Calculated properties

formula & symmetry & case & theory & remark & result & lab value \\
\hline
Al$_3$PAs$_2$ & #156 & under 3 GPa & HSE06 & - & computed smallest direct gap 3.222 eV & - \\
K2ThBr6 & P-31m & - & HSEsol & - & computed smallest direct gap 5.569 eV & - \\
HgHfBr$_6$ & #148 & same cell size and shape as HgHfCl$_6$ & HSE06 & - & computed smallest direct gap 2.693 eV & - \\
MgZn$_2$S$_2$Se & #156 & same cell size and shape as CdZn$_2$S$_2$Se & WC & - & computed smallest direct gap 1.409 eV & - \\
YInN$_2$ & #141 & same cell size and shape as ScInN$_2$ & HSE06 & - & computed smallest direct gap 3.172 eV & - \\
wurtzite CdO & - & under biaxial strain of +4.5% in the (10$\bar{1}$0) plane, other dimensions fixed & HSE06 & - & computed smallest direct gap 1.016 eV; energy relative to the unstrained cell 41.59 meV/atom; mean in-plane stress, positive in tension 8.337 GPa & unstrained CdO (Fm-3m): smallest direct gap 2.2 eV \\
WO$_3$ & #113 & - & WC & - & computed smallest direct gap 0.931 eV & WO3 (P21/c): smallest direct gap 3.5 eV (direct optical gap, photoelectrochemical) \\
MgMoO4 & C2/c & - & HSE06 & - & computed smallest direct gap 4.622 eV; hole mass (harmonic mean over directions) 2.445 m_e & MgMoO4 (C2/m): optical gap 4.97 eV (the energy at which the edge's Urbach tails converge, from 100 to 500 K, by optical absorption, on a single crystal) \\
CaZnPb$_2$As$_4$ & #82 & - & AK13 & - & computed smallest direct gap 0.386 eV & - \\
CaCu$_2$SiSe$_4$ & #121 & same cell size and shape as CaCu$_2$SiS$_4$ & GW (G0W0@HSE06) & doubtful: the k-mesh, or the interpolation on it, may be too coarse & computed smallest direct gap 2.276 eV & - \\
1T-SnSe$_2$ & - & - & LDA (VWN) & - & computed smallest direct gap 0.922 eV & smallest direct gap 1.62 eV (CdI2 type, single crystal, 300 K, forbidden direct transitions, optical absorption edge) \\
RbMgTlF$_4$ & #107 & +1.2% (001) biaxial strain & SCAN+rVV10 & - & computed smallest direct gap 4.633 eV & - \\